First-principles data

Within rVV10, Br₆NO₂P (space group C2/m) is found to have a mean distance from the Br site to its first shell of neighbours of 2.436 Å. Within MACE-MPA-0 (machine-learned potential), V4Cr (space group R-3m) (+2.25% shear strain between [11-20] and [0001]) is found to have a lowest optical phonon at the zone centre (negative if imaginary) of 212.3 cm⁻¹. Within PET-OMat-S (machine-learned potential), V3Mo5 (space group P4/mmm) (at 16 GPa) is found to have a lowest optical phonon at the zone centre (negative if imaginary) of 72.78 cm⁻¹. SbTe (space group I4/mmm) was studied in DFT-PBEsol, where its formation energy equals 0.0 eV per atom. Fr2MoOBr5 (space group I4mm) (on the lattice of Fr2MoOCl5) was studied in HISS, where its computed band gap equals 3.1 eV. Within PET-OMAD-S (machine-learned potential), CrB-type YGe (space group Cmcm) (+1.6% biaxial strain in the (001) plane) (remark: without LO-TO splitting) is found to have a highest zone-center phonon frequency of 204 cm⁻¹. Within DFT (LDA), PbTe (space group P6₃/mmc) (uniaxially strained by -0.8% along [112̄0]) (remark: without LO-TO splitting) is found to have a highest zone-center phonon frequency of 112 cm⁻¹. In the lab, unstrained PbTe (Fm-3m) shows a highest zone-centre phonon of 31.69 cm⁻¹ (300 K, zone-centre TO phonon). Within HSE06+BSE, AlSeCl (space group P3m1) is found to have a refractive index at 589 nm with excitons of 2.225.